Computed values

DFT-r2SCAN predicts that Cr₂MoN₃ (Immm) (remark: doubtful) has a magnetic moment per atom of 0.72 μB per atom. vdW-DF-C09 predicts that a sheet of VOCl (-2% biaxial strain in its plane) has a magnetic moment per atom of 0.67 μB per atom. revTPSS predicts that FeNi₂ (Cmmm) has a magnetic moment per atom of 1.38 μB per atom. Experiment gives FeNi2 (alloy, Fm-3m) a saturation moment per atom of 1.444 μB (2 K, SQUID). DFT-PBEsol gives MnFe₂CoNi₈ (Pmm2) (+1.6% biaxial strain in the (010) plane, other dimensions held) a magnetic moment per atom of 1.32 μB per atom.